First-principles data

Q: What does PBE give for GaAl2SbAs2 (I-4m2) (remark: doubtful)?
A: The ε(0) is 15.

Q: What does PET-OMAD-S (machine-learned potential) give for VPt<sub>2</sub>Si<sub>3</sub> (Pmc2<sub>1</sub>, orthorhombic) (remark: without LO-TO splitting)?
A: The highest phonon wavenumber at q = 0 (without LO–TO splitting) is 420 cm^-1.

Q: What does LDA give for RuNbN2 (R-3m)?
A: The D(E) averaged from about 0.2 eV below to about 0.2 eV above E<sub>F</sub> is 0.411 states/eV per atom and the Fermi-surface average of v<sub>F</sub> is 5.728 10⁵ m/s.

Q: What does MACE-MPA-0 (machine-learned potential) give for L12 TiAl<sub>3</sub> (Pm-3m, cubic)?
A: The compression modulus is 115 GPa.
In experiments on TiAl3 (I4/mmm), the bulk modulus is 97 GPa (ultrasonic pulse echo).

Q: What does PBE give for L12 PdCu<sub>3</sub> (Pm-3m, cubic) (remark: without LO-TO splitting)?
A: The highest phonon wavenumber at q = 0 (without LO–TO splitting) is 230 cm^-1.

Q: What does PBE give for MgRuSn<sub>4</sub> (I4/mcm, tetragonal)?
A: The cell length a is 6.850 Å, the unit cell dimension c is 11.39 Å, the ρ is 7.461 g/cc and the average nearest-neighbor distance ⟨d<sub>NN</sub>⟩ is 2.866 Å.
As measured, it has a = 6.747, c = 11.181 Å (diffraction).

Q: What does r²SCAN+D3(BJ) give for 6H-ZnS (P63mc) (started as P63mc (form 2))?
A: The volume per atom is 19 Å³/atom.
Experimentally, ZnS (16-layer polytype, P63mc) has a volume of 19.78 Å³/atom (diffraction).

Q: What does r²SCAN give for a 2D slab of SnSb<sub>2</sub>Te<sub>4</sub>?
A: The electron band mass is 0.11 m0.

Task: estimate the PBEsol result for LaYO<sub>3</sub> (P3m1, trigonal).
Answer: E<sub>f</sub> -3.5 eV/atom

Task: estimate the PBE result for L10 NiPt (FM).
Answer: D(E) averaged from about 0.4 eV below to about 0.4 eV above E<sub>F</sub> 1.466 states/eV per atom, electron spin polarization in an energy window around E<sub>F</sub> -34.45 % and largest atomic spin magnetic moment 0.659 μ_B
In experiments on Ni0.5Pt0.5 (alloy, Fm-3m), the ordered moment is 0.28 μB (for Ni, magnetic diffuse neutron scattering).

Task: estimate the rev-vdW-DF2 result for Pt2Mo-type VNi2 (Immm) (+2% uniaxial strain along [100], other dimensions held).
Answer: D(E) averaged from about 0.2 eV below to about 0.2 eV above E<sub>F</sub> 0.914 states/eV per atom and Fermi-surface average of v<sub>F</sub> 3.291 10⁵ m/s

Task: estimate the GFN1-xTB (tight binding) result for HfTi2V2N5 (Immm) (+3% shear strain between [100] and [001]).
Answer: strain energy per atom 0.989 meV/atom and shearing stress (τ) 1.303 GPa

Q: What does PW91 give for LaCuOS (P4/nmm, tetragonal) (+1% biaxial strain parallel to (110))?
A: The electron band mass is 0.60 m0.

Task: estimate the PBEsol result for Rb<sub>4</sub>GaNbF<sub>12</sub> (P-3m1, trigonal).
Answer: volume per atom 18 Å³/atom

Q: What does MACE-MPA-0 (machine-learned potential) give for a 2D slab of HfPtSe<sub>2</sub>Te<sub>2</sub>?
A: The E<sub>f</sub> is -0.7 eV/atom.

Task: estimate the r²SCAN result for PbIn2O4 (Ama2) (+0.75% shear strain between [001] and [010]).
Answer: calculated smallest direct gap 2.944 eV

Q: What does GLLB-SC give for MgZn2Te3 (P-4m2) (+2.25% shear strain between [100] and [001])?
A: The calculated smallest direct gap is 2.490 eV.

Task: estimate the PBE+U result for Ba2CuNi2O5 (Cmmm).
Answer: largest atomic spin magnetic moment 1.710 μ_B

Q: What does r²SCAN give for ordered Mg<sub>0.2</sub>Zn<sub>0.8</sub>S (R3m, rhombohedral)?
A: The lowest zone-centre optic mode frequency (negative when imaginary) is 44.93 cm^-1.

Task: estimate the rSCAN result for ordered Si<sub>3.5</sub>Ge<sub>1.5</sub>C<sub>2</sub> (R3m, rhombohedral) (at 3 GPa).
Answer: D(E) averaged from about 0.4 eV below to about 0.4 eV above E<sub>F</sub> 0.223 states/eV per atom

Q: What does PBEsol give for Rb<sub>2</sub>PdF<sub>6</sub> (Fm-3m, cubic) (-3% (001) biaxial strain, out-of-plane dimension fixed)?
A: The ε(0) is 5.

Task: estimate the PET-OMAD-S (machine-learned potential) result for ScGaAl<sub>2</sub>N<sub>4</sub> (P-42m, tetragonal).
Answer: modulus of rigidity (Hill average) 75.32 GPa, VRH Young's modulus 197.7 GPa, c<sub>11</sub> 239.5 GPa, c<sub>12</sub> 140.1 GPa, c<sub>13</sub> 144.7 GPa and c<sub>33</sub> 243.4 GPa

Task: estimate the MS2 result for Heusler ZrCu<sub>2</sub>Al (Fm-3m, cubic).
Answer: volume per atom 15 Å³/atom

Task: estimate the PET-OMat-S (machine-learned potential) result for CrMoN<sub>2</sub> (P3m1, trigonal) (-1.5% biaxial strain parallel to (0001)).
Answer: volume per atom 9 Å³/atom